Simulation summary

formula & symmetry & system & method & remark & result & measured \\
\hline
A15 PtNb$_{3}$ & Pm$\bar{3}$n, No. 223 & neutral Nb-site vacancy (V$_\text{Nb}$), Nb-rich case, periodic cell with 32 atoms & GGA-PBEsol & - & formation enthalpy 2.46 eV & - \\
orthorhombic zinc monoarsenide & - & (001) face, film 11.5 angstroms in thickness & HSE06@PBE & - & calculated bandgap 1.19 eV & bulk ZnAs (Pbca): band gap = 0.9 eV (diffuse reflectance) \\
InSc$_{3}$Y$_{2}$N$_{6}$ & Pm, No. 6 & neutral Y-site vacancy (V$_\text{Y}$) (site 1 of 2), supercell size: 36 atoms & GGA-PBE & - & average displacement of first-nearest-neighbor atoms away from the defect site 0.168 Å; maximum host-atom displacement Δr$_{max}$ 0.363 Å & - \\
HfSeTe & - & neutral Hf-site vacancy (V$_\text{Hf}$) in a sheet, in-plane strain ε$_{xx}$ = ε$_{yy}$ = +4.8%, 36 atoms per cell & GGA-PBE & - & distance between the outermost atomic planes 3.262 Å; average displacement of first-nearest-neighbor atoms away from the defect site 0.231 Å; maximum host-atom displacement Δr$_{max}$ 0.413 Å & - \\
NiPdCo & P3m1, No. 156 & (11$\bar{2}$0) face, film 5.2 angstroms in thickness & GGA-PBEsol & - & surface energy 2.19 J/m2 & - \\
CdSrF$_{4}$ & R$\bar{3}$m, No. 166 & (11$\bar{2}$0) face, film 7.9 angstroms in thickness & GGA-PBEsol & - & avg. NN distance r$_{NN}$ 2.305 Å; extent of the slab's atomic coordinates along the surface normal 6.057 Å; shortest interatomic distance d$_{min}$ 2.251 Å & - \\
GaInSSe & R3m, No. 160 & - & PBE+D3 & - & formation enthalpy -0.61 eV/atom & - \\
Sb (antimony) & - & (0001) film, ≈11 Å thick, Sb → As substitution at the outermost Sb sites & GGA-PBE & doubtful & electronic DOS in a window of about ±0.2 eV centered on the Fermi energy 0.158 states/eV per atom & - \\
cristobalite-type germanium dioxide & P4$_{1}$2$_{1}$2, No. 92 & - & HSE06@PBE & - & calculated direct band gap 5.303 eV & GeO2 (rutile, P42/mnm): band gap = 4.68 eV (10 K, optical absorption) \\
NaNO$_{2}$ (sodium nitrite) & Imm2, No. 44 & (100) face, film 8.9 angstroms in thickness & PBE+D2 & - & electron affinity (EA) 3.11 eV & - \\
NiCoHfSi$_{2}$ & C2/m, No. 12 & (010) face, film 7.4 angstroms in thickness & WC & - & work function φ 4.47 eV & - \\
Al$_{2}$NP & P3m1, No. 156 & Se replacing P (Se$_\text{P}$), 1-in-9 replacement & WC & doubtful: it includes the strain energy of another functional's geometry & ΔE$_{sub}$ 0.12 eV & - \\
InGa3AsPSb2 & Cm & - & GGA-PBE & doubtful: it includes the strain energy of another functional's geometry & mixing energy relative to InGa$_{3}$As$_{2}$Sb$_{2}$ and InGa$_{3}$P$_{2}$Sb$_{2}$ in the Cm structure 9.054 meV per atom & - \\
NiZn & - & (110) film, about 12 Å thick, with Ag for the outermost Zn & AM05 & - & calculated bandgap 0.00 eV & - \\
3R-RhAgO$_{2}$ & - & (11$\bar{2}$0) face, film 9.3 angstroms in thickness & GGA-PBE & - & electron affinity (EA) 4.40 eV & - \\
bcc indium & - & (110) face, film 8.1 angstroms in thickness & LDA & - & work function φ 4.19 eV & In (I4/mmm): work function = 4.06 eV (photoemission) \\
ZnHgMgTe$_{3}$ & P3m1, No. 156 & (11$\bar{2}$0) face, film 4.5 angstroms in thickness & PBE+D3 & - & ionisation energy 5.36 eV & - \\
Ga$_{2}$Nb$_{3}$ & P4/mbm, No. 127 & (100) face, film 10.4 angstroms in thickness & GGA-PBEsol & doubtful: it includes the strain energy of another functional's geometry & surface energy 2.78 J/m2 & - \\
Al$_{5}$GaN$_{6}$ & P31m, No. 157 & (10$\bar{1}$0) face, film 14.1 angstroms in thickness & WC & doubtful: it includes the strain energy of another functional's geometry & surface energy 2.60 J/m2 & - \\
AlGaInScO$_{6}$ & Cm, No. 8 & - & MACE-MPA-0 (machine-learned potential) & - & θ$_{D}$^el 339.8 K & - \\
GaInSe$_{2}$ & R3m, No. 160 & neutral Se-site vacancy (V$_\text{Se}$) (next to 3 In), -1.6% biaxial strain in the (0001) plane of the ordered structure, 28-atom supercell & PBE+D3(BJ) & - & calculated maximum gap around the Fermi energy 0.900 eV; calculated occupied-unoccupied gap 0.900 eV & - \\
Al$_{2}$CuCo & P4/mmm, No. 123 & Cd replacing Al (Cd$_\text{Al}$), 1-in-16 replacement & GGA-PBE & doubtful: the cells may be in different spin or electronic states, so their differences needn't come from the stated change & electronic DOS in a window of about ±0.4 eV centered on the Fermi energy 0.392 states/eV per atom; spin polarization near the Fermi level 2.22 %; net μ$_{spin}$ per cell 3.584 μB; maximum site-projected spin moment 0.514 μB & - \\
Ru$_{2}$GeSi & Pmn2$_{1}$, No. 31 & - & GGA-PBEsol & - & lattice parameter along the a axis 2.975 Å; unit-cell edge length b 5.864 Å; unit-cell parameter c 6.375 Å; density 9.045 g/cm^3; avg. NN distance r$_{NN}$ 2.455 Å; shortest interatomic distance d$_{min}$ 2.436 Å & - \\
Zr$_{3}$HfO$_{8}$ & I$\bar{4}$2m, No. 121 & neutral O self-interstitial (O$_\text{i}$), supercell size: 24 atoms & PBEsol0 & - & calculated maximum gap around the Fermi energy 6.441 eV; calculated occupied-unoccupied gap 6.441 eV & - \\
InSb (indium antimonide) & P4/mmm, No. 123 & - & GGA-PBE & - & cell volume per atom 27.8 Å³/atom & InSb (F-43m): volume = 33.98 Å³/atom (diffraction) \\
BiIn$_{2}$Ag$_{3}$O$_{6}$ & C2/m, No. 12 & - & GGA-PBEsol & - & shortest interatomic distance d$_{min}$ 2.057 Å & - \\
Si$_{3}$CGe$_{2}$ & P3m1, No. 156 & neutral C-site vacancy (V$_\text{C}$), relative to the pure elements, supercell of 24 atoms & r²SCAN & doubtful: it includes the strain energy of another functional's geometry & formation enthalpy -0.77 eV & - \\
Ge$_{9}$Si$_{25}$P$_{2}$ & Cm, No. 8 & middle one of the dopant pairs & MACE-MPA-0 (machine-learned potential) & - & defect–defect interaction energy (negative if attractive) -0.073 eV & - \\
BaMg2Bi2 & P-3m1 & neutral Ba vacancy, under +1.5% of biaxial strain in the (0001) plane, 30-atom cell, from the pure elements & GGA-PBE & doubtful & formation enthalpy 3.60 eV & - \\
Si$_{2}$GeSn & P$\bar{4}$m2, No. 115 & neutral Ge on the Sn site (Ge$_\text{Sn}$), supercell size: 32 atoms & GGA-PBE & - & average displacement of first-nearest-neighbor atoms away from the defect site -0.131 Å; maximum host-atom displacement Δr$_{max}$ 0.131 Å & - \\
PtCoSi$_{2}$ & P2$_{1}$, No. 4 & (001) face, film 9.4 angstroms in thickness & GGA-PBEsol & - & work function φ 5.08 eV & - \\
SnSi$_{2}$Ge$_{3}$ & Cm, No. 8 & Sb replacing Ge (Sb$_\text{Ge}$) (site 6 of 6), 1-in-18 replacement & MACE-MPA-0 (machine-learned potential) & - & ΔE$_{sub}$ 0.40 eV & - \\